crystal; symmetry; case; theory; remark; highest Γ-point phonon frequency [cm-1]; experimental value
NiCuAl2; #187; -; r²SCAN; without LO-TO splitting; 351; -
Rb2Cu2SeTe; #187; -; GGA-PBEsol; without LO-TO splitting; 215; -
CsCuSe; #63; under uniaxial strain of +2.4% in the [100] direction; GGA-PBEsol; without LO-TO splitting; 340; -
Al6Si5; #167; using the Al6Ge5 cell parameters; GGA-PBEsol; without LO-TO splitting; 401; -
ZrRu3B; #221; -; SevenNet-l3i5 (machine-learned potential); without LO-TO splitting; 556; -
GaSbO4; #12; -; GGA-PBEsol; without LO-TO splitting; 892; -
InAl2N3; #44; -; GGA-PBEsol; without LO-TO splitting; 719; -
alpha-PtO2; #186; -1% equibiaxial strain in (0001); rev-vdW-DF2; without LO-TO splitting; 587; unstrained PtO2 (α, P-3m1): highest zone-centre phonon 560 cm⁻¹ (Eg, highest of Raman-active modes only, Raman scattering)
SrMoO4; #125; -; GGA-PBEsol; without LO-TO splitting; 874; SrMoO4 (I41/a): highest zone-centre phonon 888 cm⁻¹ (spontaneous Raman)
Nb6Cr; #12; under uniaxial strain of +1% in the [100] direction; GGA-PBEsol; without LO-TO splitting; 234; -
Sc2TiSnO7; #8; -; MACE-MPA-0 (machine-learned potential); without LO-TO splitting; 861; -
BaLuTe2; R-3m; -; GGA-PBEsol; without LO-TO splitting; 140; -